Simulation summary

rhombohedral SnCdPSb (space group R3m) was studied in GGA-PBEsol, where its cell volume per atom equals 29.9 A^3/atom.
rhombohedral W2TaN3 (space group R32) (+2% (0001) biaxial strain) was studied in r²SCAN, where its strain perpendicular to the (0001) plane equals -1.317 %.
monoclinic Cr2MnS4 (space group C2/m) (+2.4% uniaxial deformation along [010]) was studied in WC, where its total magnetic moment per atom equals 0.15 μ_B/atom. When Cr2MnS4 (Fd-3m) is measured, the net moment is 0.176 μB/atom (roughly, in a non-collinear structure of the Yafet–Kittel type, at 1.8 K, by SQUID magnetometry, on a single crystal).
Within r²SCAN, Rb2FeAs2O7 (space group Cc) is found to have a largest atomic spin magnetic moment of 3.630 μB.
olivine-type GdNaGeO4 was studied in PBE+U, where its heat of formation equals -2.83 eV atom⁻¹.
Within GGA-PBEsol, cubic TiSrO3 (space group Pm-3m) is found to have a theoretical E_gap of 1.85 eV. In experiments on it, the band gap is 3.2 eV (cubic perovskite).
Within PET-MAD-S 1.6 (machine-learned potential), In4Te3S (space group Cmmm) is found to have a cell volume per atom of 31.5 A^3/atom.
Within r²SCAN, orthorhombic VMnNa2F7 (space group Imma) is found to have a total magnetic moment per atom of 0.64 μ_B/atom.
SnGeSeTe (space group P4/mmm) was studied in PET-OMAD-S (machine-learned potential) (remark: without LO-TO splitting), where its maximum zone-center phonon frequency (no LO-TO splitting) equals 116 cm-1.
Within BLYP, cubic SnPd2Li (space group Fm-3m) is found to have a c44 of 34.30 GPa and a ν_VRH of 0.399.
Within GGA-PBEsol, trigonal Zr2NbCN2 (space group P3m1) is found to have a theoretical E_gap of 0.00 eV.
tetragonal CrRb3F6 (space group I4/mmm) was studied in PBE+U, where its total magnetic moment per atom equals 0.30 μ_B/atom.
L12 TiPt3 (space group Pm-3m) (+1% biaxial strain in the (110) plane) was studied in DFT-LDA, where its mean carrier speed at the Fermi energy equals 2.700 10⁵ m/s.
Within GGA-PBE, TaSi2 (space group Fddd) is found to have a density of states at the Fermi level of 0.311 states/eV per atom.
Within SCAN, tetragonal SnTiPb2O6 (space group I4/m) is found to have a theoretical min. direct gap of 2.752 eV.
monoclinic Co2CrNa3O6 (space group C2/m) was studied in r²SCAN, where its largest atomic spin magnetic moment equals 2.850 μB.
Within PBE+D3(BJ), SiS2 (space group P21/c) (+1% biaxial strain in the (100) plane) is found to have a cell parameter a of 6.141 Å, a b lattice parameter of 7.788 Å, a c of 5.883 Å, a calculated density of 2.245 g/cm³, a mean nearest-neighbour distance of 2.140 Å and a shortest S–X distance (X in the first shell) of 2.138 Å. Experimentally, unstrained SiS2 (orthorhombic, Ibam) has a density of 2.02 g/cm³.
cubic ordered Mg0.5Zn0.5Sc2O4 (space group F-43m) (ε = +2.4% along [001], all other strain components zero) was studied in rev-vdW-DF2, where its average electron effective mass equals 0.53 m₀.
Within AM05, zinc-blende BP is found to have a B_0 of 165 GPa. Experiment gives it a bulk modulus of 173 GPa.
trigonal ordered Mg0.5Zn0.5S0.25Se0.75 (space group P3m1) (-1% (0001) biaxial strain) was studied in PET-MAD-S 1.6 (machine-learned potential), where its cell volume per atom equals 23.3 A^3/atom.
A sheet of MoTe4Br (uniaxial ΔL/L_0 = +1% along the in-plane direction orthogonal to a shortest lattice vector) was studied in GGA-PBE, where its electron affinity χ equals 3.95 eV.
trigonal GeTi3O8 (space group P312) was studied in GFN1-xTB (tight binding), where its cell volume per atom equals 20.6 A^3/atom.
Within PET-OMat-S (machine-learned potential), rhombohedral Zn2AuCuGe2 (space group R3m) (remark: without LO-TO splitting) is found to have a maximum zone-center phonon frequency (no LO-TO splitting) of 211 cm-1.
HfTa2CN2 (space group P3m1) was studied in PET-OMAD-S (machine-learned potential), where its c44 equals 186.2 GPa, its ν_VRH equals 0.285, its polycrystalline longitudinal elastic wave velocity v_l equals 5.603 km/s, its transverse sound velocity v_t of the polycrystalline aggregate equals 3.071 km/s and its Debye temperature from elastic wave velocities equals 459.0 K.